Calculated properties

| Formula | Symmetry | System | Theory | Volume per atom [Å³ per atom] | measured |
|---|---|---|---|---|---|
| Mo$_2$TaC$_2$ | P2$_1$/c | - | DFT-r2SCAN | 12 | - |
| Mn$_4$YLu | I-4m2 | - | DFT-PBEsol | 15 | - |
| SeO$_2$ | Cccm | - | r2SCAN+rVV10 | 17 | SeO2 (P42/mbc): volume = 14.58 Å³/atom (139 K, diffraction) |
| Mg3Co9Si16O39(CN)F9 | P1 | - | r2SCAN+U+rVV10 | 14 | - |
| BeOsKH$_7$ | C222$_1$ | - | DFT-r2SCAN | 11 | - |
| IrIn$_2$O$_5$ | P2/m | - | DFT-r2SCAN | 13 | - |
| MnInBO5 | C2/c | - | r2SCAN+U | 9 | - |
| TiIrF5 | C2/m | - | r2SCAN+U | 14 | - |
| RuIrTeO6 | P21 | - | r2SCAN+rVV10 | 12 | - |
| GaYSrTe$_4$ | C2/m | - | DFT-r2SCAN | 38 | - |
| ZrAlGaO$_5$ | P-1 | without spin polarization | r2SCAN+U | 11 | - |
| Nb$_5$N$_4$ | P31m | - | DFT-r2SCAN | 12 | - |
| Sn$_3$ZnSb$_2$ | I-4m2 | - | r2SCAN+rVV10 | 32 | - |
| LiBe4P3 | Cm | - | DFT-r2SCAN | 14 | - |
| Ba3Sm4O9 | R3 | - | r2SCANh | 18 | - |
| Zn$_4$BaO$_5$ | Cmc2$_1$ | - | DFT-r2SCAN | 14 | - |